Simulation summary

SnAg$_2$SeTe$_2$ (Cm) | HISS | calculated largest eigenvalue gap in the neighborhood of the Fermi level: 0.791 eV | calculated electronic gap between occupied and empty levels: 0.791 eV
rutile-type SiO$_2$, Re dopant on a Si site, 1 in 16 | DFT-HSE06 | calculated largest eigenvalue gap in the neighborhood of the Fermi level: 2.466 eV | calculated electronic gap between occupied and empty levels: 1.920 eV | total spin magnetic moment of the cell: 1 μB | largest local magnetic moment (spin contribution): 0.542 μB; vs experimental value: undoped SiO2 (P42/mnm): optical gap 8.75 eV (single crystal, 290 K, optical absorption threshold)
Bi$_2$Sb$_4$Se$_4$Te$_5$ (P1), neutral Se-on-Sb antisite defect (site 2 of 4), 30-atom cell | HSE06+D3(BJ) | calculated largest eigenvalue gap in the neighborhood of the Fermi level: 0.525 eV | calculated electronic gap between occupied and empty levels: 0.000 eV
Ga$_8$NP$_7$ (R3), neutral P-on-Ga antisite defect (site 1 of 4), 32-atom cell | DFT-PBEsol | calculated largest eigenvalue gap in the neighborhood of the Fermi level: 0.278 eV | calculated electronic gap between occupied and empty levels: 0.278 eV
AgH$_4$WNS$_4$ (I-4), Ge dopant on a N site, 1 in 4 | r²SCAN+D3(BJ) | calculated largest eigenvalue gap in the neighborhood of the Fermi level: 1.998 eV | calculated electronic gap between occupied and empty levels: 0.000 eV
LiBr (F-43m), I dopant on a Br site, 1 in 27 | B1WC | calculated largest eigenvalue gap in the neighborhood of the Fermi level: 5.748 eV | calculated electronic gap between occupied and empty levels: 5.748 eV; vs experimental value: undoped LiBr (NaCl structure, Fm-3m): band gap 7.6 eV
Cu$_4$BaSe$_3$ (Cmcm), neutral Se vacancy (3-fold site), 32-atom cell | HISS | calculated largest eigenvalue gap in the neighborhood of the Fermi level: 1.379 eV | calculated electronic gap between occupied and empty levels: 1.379 eV
MoO$_3$-II, Ag dopant on a Mo site, 1 in 8 | DFT-r2SCAN | calculated largest eigenvalue gap in the neighborhood of the Fermi level: 0.518 eV | calculated electronic gap between occupied and empty levels: 0.518 eV; vs experimental value: undoped MoO3 (orthorhombic alpha-MoO3, Pnma): band gap 3.2 eV